Computed values

HSE gives anti-CdI2-type Ta2C ((10-10) in-plane biaxial strain of -3%) a calculated band gap E_g of 0.00 eV. When unstrained Ta2C (P-3m1) is measured, the band gap is 0 eV (a metal, no gap).
r²SCAN gives V5RhZn2 in P-4m2 a calculated band gap E_g of 0.00 eV.
HISS predicts that Hf4Mn in I4/m, #87 has a calculated band gap E_g of 0.00 eV.
HSE predicts that TaCu3Al in Cmcm, #63 has a calculated band gap E_g of 0.00 eV.
evGW0@r2SCAN predicts that Mg4CdHgS6 in P1, #1 has a calculated band gap E_g of 3.76 eV.
GGA-PBEsol gives Cu2Sn3GeTe6 in C2/m, #12 a calculated band gap E_g of 0.00 eV.
GGA-PBEsol gives RuCu3Al4 in P4/mmm a calculated band gap E_g of 0.00 eV.
TASK predicts that Pd5SnPb in P4/mmm, #123 (in the unit cell of Pd5SnGe) has a calculated band gap E_g of 0.00 eV.
HSE predicts that Au in Im-3m has a calculated band gap E_g of 0.00 eV. Measurements on Au (Fm-3m) find a band gap of 0 eV (a metal, no gap).
HSE predicts that monoclinic Cu6Sn5 has a calculated band gap E_g of 0.00 eV. Experiment gives it a band gap of 0 eV (metallic, no gap).
GLLB-SC gives scheelite-type BaWO4 ([001]–[110] shear strain: +4.5%) a calculated band gap E_g of 7.42 eV.
GGA-PBEsol gives ZnSn2HgSe4 in P2/m, #10 a calculated band gap E_g of 0.00 eV.
HSEsol gives Zr3S2Se2Te2 in P-3m1, #164 ((0001) in-plane biaxial strain of +1%) a calculated band gap E_g of 0.20 eV.
LDA gives SrMgPt4Sn2 in R-3m, #166 ([0001] axis strained uniaxially by +1%) a calculated band gap E_g of 0.00 eV.
HSE gives ZrPd in P4/nmm (on the lattice of NbPd) a calculated band gap E_g of 0.00 eV.
HSE predicts that ZrPtAl in P-62m (-2% uniaxial strain along [1-100]) has a calculated band gap E_g of 0.00 eV.
HSE predicts that In2Al5As4Sb3 in R3m, #160 has a calculated band gap E_g of 0.34 eV.
HSE12 predicts that Hg2PoTe in P4/mmm, #123 ([110] axis strained uniaxially by +1%) has a calculated band gap E_g of 0.00 eV.
GGA-PBEsol predicts that NpNi2Ge2 in I4/mmm, #139 (remark: not the ground state) has a calculated band gap E_g of 0.00 eV.
WC predicts that Cr3Si-type Nb3Al (pressure: 3 GPa) has a calculated band gap E_g of 0.00 eV. Experiment gives Nb3Al (Pm-3n) at ambient pressure a band gap of 0 eV (a metal, no gap).
TM predicts that MnP-type IrSi in Pnma, #62 ((001) in-plane biaxial strain of +1.5%) has a calculated band gap E_g of 0.00 eV.
rev-vdW-DF2 predicts that Sc2SSe2 in R3m has a calculated band gap E_g of 1.34 eV.
DSH gives Mg2AgAlTe4 in I-42m, #121 a calculated band gap E_g of 2.96 eV.
HSE predicts that BaZrHf2O7 in C2 has a calculated band gap E_g of 5.22 eV.
r²SCAN predicts that B2 SnTe (pressure: 8 GPa) has a calculated band gap E_g of 0.00 eV. In experiments on SnTe (phase not stated) at ambient pressure, the band gap is 0.3 eV (4 K, approximate).
GGA-PBEsol predicts that Cd5S2Se2Te in P1, #1 (Cm ordered phase, 47% dissimilar pairs) has a calculated band gap E_g of 0.00 eV.
HSE12s+SOC predicts that Ni2Pd2In5Bi in P3m1, #156 has a calculated band gap E_g of 0.00 eV.
HSE gives LiTiPb2O6 in R3 (-1.5% uniaxial strain along [1-100]) a calculated band gap E_g of 0.00 eV.
DD-PBE0 predicts that CsRbLi2Br4 in Imm2, #44 ([100]–[010] shear strain: +3.6%) has a calculated band gap E_g of 6.93 eV.
HSEsol gives NpF3 in P6_3/m, #176 a calculated band gap E_g of 3.35 eV.
HSE12s predicts that BaLaMn2S5 in P4/mmm, #123 has a calculated band gap E_g of 0.00 eV.
MS2 predicts that MoIrCuAl5 in P3m1, #156 has a calculated band gap E_g of 0.00 eV.